Computed values

[RPBE] MgTi2Rh5Pd4 (No. 25), compare: mixture: V_RPBE = 15.13 Å3/atom, RPBE formation energy = -0.548 eV per atom
[GGA-PBE] ErBi2O4I (No. 123) (remark: 4f levels left out): calculated E_gap = 1.36 eV
[r²SCAN] Mn2Fe2AlB4 (No. 71): formation energy from the elements = -0.36 eV per atom
[HSE] LaThTe2Cl3 (Cmcm): calculated minimum direct band gap = 1.22 eV
[r²SCAN+rVV10] BaFeSi2O6 (No. 139): formation energy from the elements = -2.83 eV per atom
[r²SCAN] Cu3Fe5O9 (No. 157): largest atom-resolved magnetic moment = 3.83 Bohr magnetons
[HSE] Cs2Cu4ClF11 (No. 5): calculated E_gap = 2.07 eV
[r²SCAN+rVV10] Rb2KLuBr6 (No. 14): mass density = 4.00 g/cm^3, E_hull (compound itself excluded from the hull) = 8 meV atom⁻¹, atomisation energy per atom = 3.66 eV per atom
[PBEsol+U+V (U and V by linear response)] CoMnSe2 (No. 164), element: Co: fundamental gap from Hubbard-corrected PBEsol (PBEsol+U+V) = 1.29 eV
[r²SCAN] CsCdH3 (No. 221): mean atomic volume = 15.9 Å3/atom
[r²SCAN] EuZn2Ge2 (I4/mmm): mass density = 7.28 g/cm^3, E_hull (compound itself excluded from the hull) = 6 meV atom⁻¹, atomisation energy per atom = 3.02 eV per atom, density of states at the Fermi energy = 0.29 per eV per atom
[r²SCAN+U] TlMn2F6 (No. 119): mass density = 5.30 g/cm^3, E_hull (compound itself excluded from the hull) = 35 meV atom⁻¹, density of states at the Fermi energy = 0.11 per eV per atom
[r²SCAN+rVV10] EuHg2Bi (No. 225): mass density = 11.63 g/cm^3, E_hull (compound itself excluded from the hull) = 45 meV atom⁻¹, atomisation energy per atom = 2.11 eV per atom, density of states at the Fermi energy = 0.71 per eV per atom
[r²SCAN+U] ZnFeSn2O6 (P1): mass density = 6.52 g/cm^3, E_hull (compound itself excluded from the hull) = 42 meV atom⁻¹
[GGA-PBE] Cr2PtAu (No. 47): mass density = 13.62 g/cm^3, E_hull (compound itself excluded from the hull) = 45 meV atom⁻¹, atomisation energy per atom = 4.33 eV per atom, density of states at the Fermi energy = 0.79 per eV per atom
[GGA-PBE] CeRhBi (No. 62): formation energy from the elements = -0.74 eV per atom
[r²SCAN] EuSnF7 (P21): formation energy from the elements = -3.29 eV per atom
[r²SCAN] MgNiP (No. 194): mass density = 4.26 g/cm^3, atomisation energy per atom = 3.86 eV per atom, density of states at the Fermi energy = 0.48 per eV per atom
[r²SCAN+rVV10] Sc2ClF5 (Cmmm): bulk modulus = 49 GPa
[r²SCAN] Co4Be3Si (No. 229): total magnetic moment per atom = 0.00 μB per atom
[r²SCAN] Ca2BN2(N3) (No. 166): total magnetic moment per atom = 0.00 μB per atom
[r²SCAN] CaMgSi (Pnma): mean atomic volume = 22.8 Å3/atom; vs lab value: volume 22.93 Å³/atom (296 K, diffraction)
[r²SCAN+U] MnCl2 (No. 58): largest atom-resolved magnetic moment = 4.49 Bohr magnetons, net magnetization = 0.00 T, energetic preference for ferromagnetism over the lowest-lying alternative ordering = -28.6 meV per magnetic atom
[r²SCAN] Sr2Lu6O11 (C2/m): formation energy from the elements = -3.66 eV per atom